Calculated properties

formula, symmetry, case, method, remark, result, measured
ZrPt2Zn, P4/mmm, -, BLYP, -, lowest q = 0 optical phonon frequency ν_opt (minus sign if imaginary) -46.16 cm-1, -
ZrAgGa2, P4/mmm, "biaxial ε∥ = +3%, (001) plane", sX-LDA, -, density of states within about 0.2 eV of the Fermi energy 0.310 states/eV per atom; average Fermi velocity 7.446 10⁵ m/s, -
LiNbO3-type ZnPbO3, R3c, -, DFT (LDA), -, E_f -1.49 eV/atom, -
BaZnGa, Imm2, -, BLYP, -, density of states within about 0.2 eV of the Fermi energy 0.557 states/eV per atom, -
Gd3ScO, Pm-3m, pressure: 3 GPa, HISS, not the ground state, atomic volume 23.8 Å³ per atom, -
TaMo, Imma, -, MACE-MPA-0 (machine-learned potential), without LO-TO splitting, highest Γ-point phonon frequency 227 cm-1, -
RbNa2AgO2, Pnnm, -, vdW-DF3-opt2, -, atomic volume 18.9 Å³ per atom, -
Ba4CdTe5, I4/mmm, on the lattice of Ba4SrTe5, DD-RSH-CAM, -, calculated Eg^dir 1.660 eV, -
Ru3Rh2Pt, P3m1, -, DFT-r2SCAN, -, density of states within about 0.2 eV of the Fermi energy 1.093 states/eV per atom; direction-averaged Drude plasma frequency 7.458 eV; intraband plasma frequency ωp (E ∥ ab) 8.227 eV; Drude plasma frequency for light polarized along c 5.611 eV; ρ0λ averaged over transport directions 4.951 10⁻¹⁶ Ω m²; (ρλ)_ab 4.013 10⁻¹⁶ Ω m², -
ordered W0.25Mo0.75C, Pmm2, -, DFT-PBEsol, -, resistivity ρ at 300 K 8.4 uOhm cm, -
chalcopyrite zinc germanium phosphide, I-42d, "(001) plane strained biaxially by -1.5%, remaining dimensions unchanged", DFT-PBEsol, without LO-TO splitting, highest Γ-point phonon frequency 402 cm-1, unstrained ZnGeP2 (I-42d): highest zone-centre phonon 399 cm⁻¹ (optical phonon spectroscopy)
TaV2N3, R32, at the lattice parameters of TaW2N3, PBEsol+DMFT, -, calculated energy band gap 0.00 eV, -
AgRhS2, R-3m, -, RPA@r²SCAN, -, E_f -0.46 eV/atom, -
Ti4MoWC4, Pm, -, TPSS, doubtful: it includes the strain energy of another functional's geometry, enthalpy of mixing ΔH_mix from the R3m end members Ti2WC2 and Ti2MoC2 -0.577 meV/atom, -
L21 Co2FeIn, -, -, DFT-HSE06, -, magnetization M 1.66 μ_B/atom, -
CdHgO2, R-3m, -, DFT-PBEsol, doubtful, calculated energy band gap 0.43 eV, -
purple plague (AuAl2), -, -, SCAN, -, calculated energy band gap 0.00 eV, "band gap 0 eV (a metal, no gap)"
Ag3TiRh4, P4/mmm, -, BEEF-vdW, -, atomic volume 15.9 Å³ per atom, -
silver mercury iodide (Ag2HgI4), I-42m, -, rVV10, -, E_f -0.51 eV/atom, -
Sr2LaBiO6, R-3, -, r²SCAN+rVV10, -, E_f -2.64 eV/atom, -
15R-silicon carbide, -, uniaxial strain ε = +1.6% along [11-20], DFT (LDA), -, calculated energy band gap 1.73 eV, "unstrained SiC (15R, R3m): band gap 3.02 eV (0 K)"
NaAgBr6, R-3, -, PET-MAD-S 1.6 (machine-learned potential), doubtful: the cell is unstable against strain in DFT, "c44 3.22 GPa; Voigt-Reuss-Hill Poisson ratio ν_VRH 0.422; longitudinal sound speed in the polycrystalline material 2.291 km s⁻¹; speed of sound (shear waves, polycrystal) 0.843 km s⁻¹; Debye characteristic temperature from elastic data 92.18 K", -
Zn2Si, Fm-3m, "(001) plane strained biaxially by +2%, remaining dimensions unchanged", DFT (LDA), without LO-TO splitting, highest Γ-point phonon frequency 236 cm-1, -
NiZnSn2O6, R3, -, DFT-HSE06, -, atomic volume 11.3 Å³ per atom, -